DFT results

optB86b-vdW gives tetragonal BiOI [P4/nmm] a V/N of 24.7 A^3/atom. When BiOI (P4/nmm) is measured, the volume is 24.16 Å³/atom (diffraction).
r2SCAN predicts that Be(OH)2 [P2_12_12_1] has a V/N of 7.3 A^3/atom. Experimentally, it has a volume of 7.38 Å³/atom (diffraction).
r²SCAN+U+rVV10 gives BiNiO3 [R3c] a V/N of 11.4 A^3/atom.
HSEsol gives BaCu2TiSe4 [Pma2] a V/N of 26.1 A^3/atom.
r²SCAN+U predicts that CaNi2O4 [I4_1/a] has a V/N of 11.3 A^3/atom.
r2SCAN gives CaZrSi [P4/nmm] a V/N of 24.5 A^3/atom.
r²SCAN+U predicts that NaCaCrF6 [P-31c] has a V/N of 13.3 A^3/atom.
HSE06 gives alpha-Sr2VO4 [I4/mmm] a V/N of 13.2 A^3/atom. When it is measured, the volume is 13.22 Å³/atom (diffraction).